DFT (r2SCAN) gives trigonal AlRb₂F₆ (P3̄m1) (remark: without LO-TO splitting) a highest-frequency Γ mode without LO–TO splitting of 579 cm-1.
PET-MAD-S 1.6+D3(BJ) (machine-learned potential) gives tetragonal Al₂In₂PAs₃ (P4̄m2) (remark: without LO-TO splitting) a highest-frequency Γ mode without LO–TO splitting of 382 cm-1.
DFT (r2SCAN) predicts that trigonal LaBaNaI₆ (P3) has a calculated bandgap energy of 2.60 eV.
HISS predicts that R-Nb₂O₅ (C2/m) (-1% uniaxial strain parallel to [001]) (remark: without LO-TO splitting) has a highest-frequency Γ mode without LO–TO splitting of 857 cm-1. In experiments on unstrained Nb2O5 (N, C2/m), the highest zone-centre phonon is 995 cm⁻¹ (298 K).
DD-RSH-CAM gives GeSiC2 (P-6m2) (at 1.5 GPa) a calculated bandgap energy of 2.14 eV.
DFT (PBEsol) gives rhombohedral LiCNS (R3m) a Debye characteristic temperature from elastic data of 237.7 K.
PET-OMat-S (machine-learned potential) predicts that orthorhombic Sn₂CuAu₂Co (Immm) (-0.75% uniaxial strain parallel to [100]) (remark: not the ground state) has a strain energy E_s of 0.212 meV/atom and a uniaxial tensile stress (negative in compression) of -0.502 GPa.
CHGNet 0.3.0 (machine-learned potential) gives cubic Ga₃AlPt₄Ge₄ (P4̄3m) (-2% uniaxial strain parallel to [001]) a wavenumber of the lowest-lying optical phonon at the Brillouin zone centre (negative if imaginary) of -51.47 cm-1.
DFT (r2SCAN) predicts that monoclinic Ba₄CaSe₃S₂ (Cm) has a formation energy of -2.36 eV atom⁻¹.
hybrid DFT (HSE06) gives MnCoNiMg (F-43m) a D(E) averaged from about 0.2 eV below to about 0.2 eV above E_F of 0.562 states/eV per atom, a near-E_F spin polarization of -51.43 % and a maximum atom-resolved spin moment of 4.109 Bohr magnetons.
r2SCAN+rVV10 predicts that hexagonal Co₆MgP₄ (P6̄m2) has a D(E) averaged from about 0.4 eV below to about 0.4 eV above E_F of 0.541 states/eV per atom.
DFT (r2SCAN) gives trigonal La₃C₂ (P3̄m1) a product of resistivity and electron mean free path along the c direction of 82.94 10⁻¹⁶ Ω m².
vdW-DF2 predicts that B19 IrW (Pmma) (under biaxial strain of -2.25% in the (010) plane) has an average volume per atom of 15.8 Å³/atom. Measurements on unstrained IrW (Pmma) find a volume of 14.78 Å³/atom (diffraction).
MACE-MPA-0 (machine-learned potential) gives Y3NiCu2Al3 (P-62m) a G_Hill of 41.50 GPa, a modulus of elasticity (Hill average) of 105.6 GPa, a C11 of 125.4 GPa, a C12 of 41.61 GPa, a C13 of 63.89 GPa and a C33 of 105.8 GPa.
DSH predicts that tetragonal ZnBeTe₂ (P4̄m2) (+0.75% uniaxial strain parallel to [001]) has a calculated direct gap E_g,dir of 3.006 eV.
rev-vdW-DF2 predicts that hexagonal BiSeCl (P6₃mc) (remark: without LO-TO splitting) has a highest-frequency Γ mode without LO–TO splitting of 208 cm-1.
DFT (PBEsol) gives rhombohedral Al₂B₃N₅ (R3m) (under biaxial strain of -0.75% in the (0001) plane) a strain energy E_s of 1.790 meV/atom and a mean in-plane normal stress in the tension-positive convention of -5.062 GPa.
SevenNet-0 (machine-learned potential) predicts that hexagonal Al₂GaLa₂Ge (P6̄m2) ((0001) plane strained biaxially by +1%, remaining dimensions unchanged) (remark: without LO-TO splitting) has a highest-frequency Γ mode without LO–TO splitting of 285 cm-1.
OFR2 predicts that BaNi3 (R-3m) has a formation energy of -0.03 eV atom⁻¹.
rVV10 predicts that trigonal TiHf₄S₆Se₄ (P3m1) (-0.5% uniaxial strain parallel to [11̄00]) has an average volume per atom of 23.3 Å³/atom.
DFT (PBEsol) gives orthorhombic Sn₃RhIr₂Mn₃Ti₃ (Imm2) a formation energy of -0.45 eV atom⁻¹.
DFT (r2SCAN) predicts that B20 CoSi (P213) (-2.4% uniaxial strain along [110]) has a wavenumber of the lowest-lying optical phonon at the Brillouin zone centre (negative if imaginary) of 209.4 cm-1.
DFT (r2SCAN) predicts that orthorhombic AlGaCu₂O₄ (Pnnm) has a wavenumber of the lowest-lying optical phonon at the Brillouin zone centre (negative if imaginary) of 62.78 cm-1.
AM05 predicts that tetragonal AuCuLa₁₀ (I4/mmm) has an average volume per atom of 31.1 Å³/atom.